At the DFT-LDA level, a freestanding sheet of MoTe2 shows a mean 2D Young's modulus of 92.50 N/m.
At the r2SCAN meta-GGA level, orthorhombic Fe3B (space group Pnma) shows a volume per atom of 9.9 Å^3/atom.
In the lab, MgLa2TiO6 (P21/c) shows a = 5.564 Å (powder XRD, on the paper's own axes). At the DFT (PBE) level, double perovskite MgLa2TiO6 (pressurized to 12 GPa) shows a lattice parameter a of 5.488 Å, a lattice constant b of 5.485 Å, a cell parameter along the c axis of 9.483 Å, a theoretical density of 6.356 g/cm^3, an average nearest-neighbor distance ⟨d_NN⟩ of 2.035 Å and a d_min(O–first shell) of 1.939 Å.
According to PBE+D3(BJ), HfZrNbS6 (space group No. 156) (+2.4% (0001) biaxial strain, out-of-plane dimension fixed) has a computed VBM–CBM gap of 0.00 eV.
According to r2SCAN meta-GGA, BaSnTi2O6 (space group P4/mmm) has a computed minimum direct band gap of 1.787 eV.
According to DFT (PBE), TlKPb2I6 (space group No. 123) has an electron effective mass of 0.15 mₑ.
According to PET-OMAD-S (machine-learned potential), InAlSb2 (space group No. 156) has a minimum optical phonon frequency ω_min at the Γ point (imaginary modes negative) of 39.45 1/cm.
At the WC level, wurtzite AlSb (space group No. 186) ((11-20) in-plane biaxial strain of -0.5%) shows a strain energy per atom of 0.501 meV/atom and an average in-plane stress (tensile positive) of -0.550 GPa.
According to DFT (PBEsol), Sn4Si4C5Ge3 (space group No. 6) has a N(E) within ~0.4 eV of E_F of 0.156 states/eV per atom.
At the WC level, orthorhombic CaH2 ((010) in-plane biaxial strain of -2.4%) shows a computed minimum direct band gap of 3.592 eV.
According to WC, Ta3WTiC5 (space group No. 44) has a computed VBM–CBM gap of 0.00 eV.
According to MACE-MPA-0 (machine-learned potential), MnVSi2 (space group P21) (-3.6% uniaxial strain along [010]) has a volume per atom of 12.3 Å^3/atom.
According to DFT (PBEsol), CoCuGe2 (space group Pnnm) has a theoretical density of 7.930 g/cm^3, an average nearest-neighbor distance ⟨d_NN⟩ of 2.405 Å, a lattice parameter a of 4.872 Å, a lattice constant b of 6.480 Å, a cell parameter along the c axis of 3.551 Å and a mean distance d_avg of the 8 nearest atoms from the Co site of 2.427 Å.
At the DFT (PBEsol) level, MnFe3 (space group No. 221) (remark: doubtful) shows a net spin moment of 0.29 μ_B/atom.
At the revPBE level, ScAlO3 (space group No. 140) (remark: doubtful: it includes the strain energy of another functional's geometry) shows an E_f of -2.94 eV/atom.
According to r2SCAN meta-GGA, spinel MnTi2O4 has a volume per atom of 11.2 Å^3/atom.
In the lab, Mg0.2Zn0.8O (wurtzite, P63mc) shows a band gap of 3.58 eV (film, 300 K, UV-Vis transmittance and reflectance). According to DFT (PBEsol), MgZn4O5 (space group No. 166) ((0001) in-plane biaxial strain of -0.5%) has a computed VBM–CBM gap of 1.34 eV.
At the DFT (PBE) level, NaCl-type SrS shows a G_VRH of 32.23 GPa, an E_Hill of 79.22 GPa, a C11 of 108.0 GPa, a C12 of 19.15 GPa and a C44 of 25.95 GPa.
According to rVV10, Pd4SiGe (space group P-6m2) (remark: doubtful: it includes the strain energy of another functional's geometry) has an E_f of -0.31 eV/atom.
At the EAM (force field) level, MoWCo4 (space group No. 187) shows a volume per atom of 12.9 Å^3/atom.
At the DFT (PBE) level, a freestanding sheet of In5GaSe6 (+4.8% equibiaxial in-plane strain) shows an electron affinity χ of 5.04 eV.
According to DFT-LDA, GaAlBN3 (space group No. 8) (pressurized to 4 GPa) has a volume per atom of 9.0 Å^3/atom.
According to r2SCAN meta-GGA, 6H-GeC (space group P63mc) (started as P63mc) has an E_f of 0.31 eV/atom.
As measured, LiHF2 (R-3m) has a formation enthalpy of -225.22 kcal/mol (298 K). According to PBEsol+D3(BJ), LiHF2 (space group No. 166) has an E_f of -2.37 eV/atom.